{"formula": "hexagonal ScSn3", "sg": "P6_3/mmc", "case": "(0001) face, 5.6 Å thick film", "xc": "LDA", "remark": "doubtful", "electronic DOS in a window of about ±0.2 eV centered on the Fermi energy [states/eV per atom]": 0.548}
{"formula": "monoclinic CrF2", "sg": "P2_1/c", "case": "(001) face, 7.1 Å thick film", "xc": "GGA-PBE", "vacuum work function [eV]": 4.59}
{"formula": "rhombohedral Bi2Se3", "sg": "R-3m", "case": "two-dimensional crystal, 2 layers thick", "xc": "HSE06@PBE", "calculated minimum direct band gap [eV]": 0.865, "expt.": "Bi2Se3 (tetradymite-type, 2 quintuple layers, R-3m): optical gap 0.8 eV (few layers, film, 2 layers, optical absorption)"}
{"formula": "Mg2ZnSi2", "sg": "P2/c", "xc": "PET-OMAD-S (machine-learned potential)", "ΔEf [eV per atom]": 0.05}